First-principles data

- hexagonal WC in P-6m2: vdW-DF2 isotropic shear modulus 245 GPa, isotropic Young's modulus 589 GPa, isotropic Poisson's ratio 0.204, elastic constant C11 612 GPa, elastic constant C12 195 GPa, elastic constant C13 139 GPa; vs expt.: shear modulus 304 GPa (polycrystal, ultrasonic velocities to 14 GPa), Young's modulus 720 GPa (298 K), Poisson's ratio 0.194, C11 720 GPa (single crystal), C12 254 GPa (single crystal, ultrasonic pulse-echo), C13 267 GPa (single crystal)
- rhombohedral bismuth selenide in R$\bar{3}$m: HSE06+D3 isotropic shear modulus 26.7 GPa, isotropic Young's modulus 67.1 GPa, isotropic Poisson's ratio 0.256, elastic constant C11 98.2 GPa, elastic constant C12 27.3 GPa, elastic constant C13 29.9 GPa; vs expt.: Bi2Se3 (R-3m): Young's modulus 58.6 GPa (film, polycrystalline, (00l)-textured, nanoindentation)
- Na$_3$Li(SO$_4$)$_2$·6H$_2$O in R3c: r2SCANh isotropic shear modulus 16.3 GPa, isotropic Young's modulus 42.2 GPa, isotropic Poisson's ratio 0.295, elastic constant C11 58.2 GPa, elastic constant C12 23.8 GPa, elastic constant C13 21.4 GPa
- CaPtO3 in Cmcm: r²SCAN isotropic shear modulus 80.5 GPa, isotropic Young's modulus 209 GPa, isotropic Poisson's ratio 0.295, elastic constant C11 373 GPa, elastic constant C12 102 GPa, elastic constant C13 69.3 GPa
- NaCl-type ytterbium monosulfide: r2SCAN0 isotropic shear modulus 47.8 GPa, isotropic Young's modulus 114 GPa, isotropic Poisson's ratio 0.194, elastic constant C11 152 GPa, elastic constant C12 17.2 GPa, elastic constant C13 17.2 GPa
- Be3Al2Si6O18 in P6/mcc: BLYP isotropic shear modulus 73.2 GPa, isotropic Young's modulus 191 GPa, isotropic Poisson's ratio 0.307, elastic constant C11 282 GPa, elastic constant C12 116 GPa, elastic constant C13 107 GPa; vs expt.: shear modulus 79.2 GPa (beryl, 298 K, Voigt-Reuss-Hill average), Poisson's ratio 0.309 (beryl, single crystal, 298 K, sample of density 2.698 g/cm3, Hill average from single-crystal elastic constants, ultrasonic pulse), C11 280 GPa (beryl, single crystal, 298 K), C12 128.9 GPa (hexagonal, single crystal, 298 K), C13 114.5 GPa (beryl, single crystal, 298 K)
- cubic perovskite cesium lead chloride: optB86b-vdW isotropic shear modulus 10.6 GPa, isotropic Young's modulus 27.9 GPa, isotropic Poisson's ratio 0.316, elastic constant C11 59.7 GPa, elastic constant C12 8.0 GPa, elastic constant C13 8.0 GPa; vs expt.: shear modulus 5.67 GPa (cubic perovskite, 323 K, Hill average of single-crystal constants, pulse ultrasonic elastic constants), Poisson's ratio 0.373 (cubic perovskite, 323 K, Hill average of single-crystal constants, pulse ultrasonic elastic constants)
- dolomite CaMg(CO3)2 in R-3: HSEsol isotropic shear modulus 48.8 GPa, isotropic Young's modulus 126 GPa, isotropic Poisson's ratio 0.292, elastic constant C11 217 GPa, elastic constant C12 74.0 GPa, elastic constant C13 63.5 GPa; vs expt.: shear modulus 45 GPa (dolomite), Young's modulus 116.6 GPa (dolomite), Poisson's ratio 0.292 (trigonal, 298 K, Hill average of single-crystal stiffnesses, ultrasonic pulse), C11 205 GPa (dolomite, 298 K), C12 68.5 GPa (Brillouin scattering), C13 57.4 GPa (dolomite, 298 K)